Simulation summary

Rh2Li3 (space group R-3m) (at 4 GPa) was studied in PBEsol, where its volume per atom equals 13.8 Å³/atom.
trigonal Ge<sub>2</sub>Pb<sub>2</sub>TiV<sub>3</sub> (space group P3m1, trigonal) was studied in LDA, where its volume per atom equals 17.4 Å³/atom.
Within bond-order (force field), SC16 gallium arsenide (+2.4% biaxial strain in the (001) plane, other dimensions held) is found to have a strain energy E<sub>s</sub> of 11.14 meV atom⁻¹ and a ⟨σ<sub>∥</sub>⟩ (tension positive) of 3.909 GPa.
C10H4Sb2S2 (space group P21/c) was studied in r²SCAN+D3(BJ), where its crystallographic density D<sub>x</sub> equals 2.675 g/cm3, its average nearest-neighbour interatomic distance equals 1.339 Å, its unit-cell parameter a equals 3.488 Å, its b lattice parameter equals 9.074 Å, its unit cell dimension c equals 17.16 Å and its cell angle beta (conventional cell) equals 99.15 °.
C7H6N4Te (space group P-1) was studied in rVV10 (remark: doubtful: the cell isn't fully relaxed), where its calculated band gap equals 1.49 eV.
Within PET-MAD-S 1.6 (machine-learned potential), tetragonal Au<sub>4</sub>W (space group I4/m, tetragonal) (-2% uniaxial strain along [100]) is found to have a volume per atom of 17.1 Å³/atom.
Within SCAN, cubic silver phosphate (+1.6% uniaxial strain along [001]) is found to have a median of the energy distribution of optical transitions of 8.084 eV, a strain energy E<sub>s</sub> of 0.665 meV atom⁻¹ and a longitudinal stress in uniaxial tension (+) or compression (−) of 1.173 GPa.
Within TM, cubic CuPt<sub>2</sub>Zn (space group Fm-3m, cubic) is found to have a density of states N(E) averaged over approximately E<sub>F</sub> ± 0.2 eV of 0.174 states/eV per atom, a ⟨v<sub>F</sub>⟩ of 9.761 10⁵ m/s and a structural energy difference relative to the I4/mmm form of 1.01 meV atom⁻¹.
Within r2SCAN, trigonal C<sub>4</sub>HfSiZr<sub>2</sub> (space group P3m1, trigonal) is found to have a formation energy per atom of -0.34 eV/atom.
trigonal AsGa<sub>6</sub>N<sub>2</sub>P<sub>3</sub> (space group P3m1, trigonal) (+4.5% shear strain between [1-100] and [0001]) was studied in r2SCAN, where its strain energy E<sub>s</sub> equals 5.588 meV atom⁻¹ and its shearing stress (τ) equals 2.220 GPa.
TaCoNi2 (space group Amm2) (+3% biaxial strain in the (001) plane) was studied in vdW-DF2, where its density of states N(E) averaged over approximately E<sub>F</sub> ± 0.2 eV equals 0.478 states/eV per atom.
C20Cl14N4 (space group P-1) (at 3 GPa) was studied in WC, where its calculated E<sub>g</sub> (direct) equals 1.209 eV.
tetragonal Co<sub>2</sub>Ir<sub>12</sub>Ni (space group I4/m, tetragonal) was studied in PBEsol, where its net spin moment equals 0.22 Bohr magnetons per atom.
Within r²SCAN+rVV10, tetragonal CCoLa<sub>2</sub>Li (space group P4/mmm, tetragonal) is found to have a density of states N(E) averaged over approximately E<sub>F</sub> ± 0.2 eV of 0.518 states/eV per atom.
Ir7Pt (space group Fmm2) (+3% uniaxial strain along [001]) was studied in PBEsol, where its density of states N(E) averaged over approximately E<sub>F</sub> ± 0.2 eV equals 1.323 states/eV per atom, its strain energy E<sub>s</sub> equals 17.75 meV atom⁻¹ and its longitudinal stress in uniaxial tension (+) or compression (−) equals 12.60 GPa.
tetragonal Mg<sub>2</sub>SiTe<sub>4</sub> (space group I-42m, tetragonal) was studied in PBEsol (remark: doubtful), where its hole conductivity effective mass (directional harmonic mean) equals 0.578 m0.
Within r2SCAN, tetragonal PSc<sub>5</sub>Se<sub>4</sub> (space group I4/m, tetragonal) is found to have a volume per atom of 20.2 Å³/atom.
Within r2SCAN, orthorhombic H<sub>6</sub>NaO<sub>6</sub>P (space group P2<sub>1</sub>2<sub>1</sub>2<sub>1</sub>, orthorhombic) is found to have a unit-cell parameter a of 6.558 Å, a b lattice parameter of 7.185 Å, a unit cell dimension c of 11.25 Å, a crystallographic density D<sub>x</sub> of 1.955 g/cm3, an average nearest-neighbour interatomic distance of 1.197 Å and a min. Na–1NN distance of 2.312 Å. In experiments on it, a = 6.606, b = 7.275, c = 11.384 Å (diffraction, on the paper's own axes) and the density is 1.91 g/cm³ (orthorhombic, 298 K).
FeSbO4 (space group I41md) (spins ferromagnetic) was studied in HSEsol, where its calculated band gap equals 1.91 eV.
rhombohedral HgP<sub>4</sub>TeTl<sub>4</sub> (space group R3m, rhombohedral) was studied in HSE06, where its volume per atom equals 28.8 Å³/atom.
tetragonal OsPt<sub>3</sub>Si<sub>4</sub>Y<sub>2</sub> (space group P-4m2, tetragonal) (-1.2% biaxial strain in the (001) plane) was studied in HSE06, where its density of states N(E) averaged over approximately E<sub>F</sub> ± 0.2 eV equals 0.248 states/eV per atom, its strain energy E<sub>s</sub> equals 4.266 meV atom⁻¹ and its ⟨σ<sub>∥</sub>⟩ (tension positive) equals -3.389 GPa.
Within PET-OMAD-S (machine-learned potential), In4Al3As4Bi3 (space group R3m) is found to have a volume per atom of 29.6 Å³/atom.
trigonal AlGa<sub>4</sub>InN<sub>6</sub> (space group P3, trigonal) was studied in GFN1-xTB (tight binding), where its Hill-averaged shear modulus G<sub>H</sub> equals 45.96 GPa, its Young's modulus (Voigt–Reuss–Hill average) equals 118.8 GPa, its C<sub>11</sub> equals 162.0 GPa, its C<sub>12</sub> equals 66.68 GPa, its C<sub>13</sub> equals 53.23 GPa and its C<sub>33</sub> equals 189.2 GPa.
Within SOGGA11, monoclinic AsGa<sub>8</sub>P<sub>3</sub>Sb<sub>4</sub> (space group C2, monoclinic) (remark: doubtful: it includes the strain energy of another functional's geometry) is found to have a formation energy per atom of -0.15 eV/atom.
triclinic C<sub>4</sub>H<sub>5</sub>N<sub>3</sub>O<sub>5</sub> (space group P-1, triclinic) (at 2 GPa) was studied in HSE06+D3(BJ) (remark: doubtful), where its electron band mass equals 4.20 m0.
Within HLE17, Ba2Sb2O7 (space group C2/m) (on the lattice of Ba2As2O7) is found to have a calculated band gap of 3.08 eV.
orthorhombic FMnN (space group Pmn2<sub>1</sub>, orthorhombic) (at 2 GPa) was studied in PBEsol+U, where its net spin moment equals 0.00 Bohr magnetons per atom.
Within PBEsol, MnIr2Zn (space group Fm-3m) (remark: not the ground state) is found to have a C<sub>12</sub> of 239.5 GPa, a C<sub>44</sub> of 169.7 GPa, a maximum atom-resolved spin moment of 2.894 Bohr magnetons and a Voigt-Reuss-Hill Poisson ratio ν<sub>VRH</sub> of 0.347.
Within rSCAN, triclinic Cd<sub>4</sub>CsO<sub>2</sub>Rb<sub>3</sub>Se<sub>4</sub> (space group P1, triclinic) (remark: doubtful: it includes the strain energy of another functional's geometry) is found to have a formation energy per atom of -1.16 eV/atom.
Within LDA, tetragonal Al<sub>2</sub>CoHf<sub>2</sub>Ir<sub>2</sub>Ni (space group P-4m2, tetragonal) is found to have a density of states N(E) averaged over approximately E<sub>F</sub> ± 0.2 eV of 0.622 states/eV per atom, a near-E<sub>F</sub> spin polarization of -1.69 % and a maximum atom-resolved spin moment of 0.772 Bohr magnetons.
rhombohedral LaRbSe<sub>2</sub> (space group R-3m, rhombohedral) was studied in PBEsol+D3, where its electron band mass equals 0.57 m0.
rhombohedral HfMoNbS<sub>6</sub> (space group R3, rhombohedral) was studied in MACE-MPA-0 (machine-learned potential) (remark: not the ground state; doubtful: it includes the strain energy of another functional's geometry), where its formation energy per atom equals -1.01 eV/atom.